DFT results

HSE06 gives orthorhombic Bi2 Ca1 Cd1 Sr1 (Cmc2₁) a calculated Eg^dir of 0.40 eV and a calculated energy gap including spin-orbit interaction of 0.00 eV.
r²SCAN+U predicts that FrNiFeF6 (Imma) has a calculated Eg^dir of 2.40 eV and a calculated energy gap including spin-orbit interaction of 2.38 eV.
HSE06 gives monoclinic C₈H₇ClO₂S (P2₁/c) a calculated Eg^dir of 3.99 eV and a calculated energy gap including spin-orbit interaction of 3.97 eV.
HSE06 gives orthorhombic Cu1 Rb1 S3 Zr1 (Cmcm) a calculated Eg^dir of 1.50 eV and a calculated energy gap including spin-orbit interaction of 1.49 eV. When Cu1 Rb1 S3 Zr1 (Cmcm) is measured, the band gap is 1.44 eV (diffuse reflectance).
r²SCAN+U+rVV10 predicts that RbTlNiCl6 (P312) has a calculated Eg^dir of 2.70 eV and a calculated energy gap including spin-orbit interaction of 2.68 eV.
HSE06 gives Ba2Y(BO3)2Cl (P21/m) a calculated Eg^dir of 5.91 eV and a calculated energy gap including spin-orbit interaction of 5.81 eV.
HSE06 predicts that Mg7Si2O8(OH)6 (P63) has a calculated Eg^dir of 6.85 eV and a calculated energy gap including spin-orbit interaction of 6.71 eV.
HSE06 gives NaYCoWO6 (P21) a calculated Eg^dir of 3.76 eV and a calculated energy gap including spin-orbit interaction of 3.64 eV.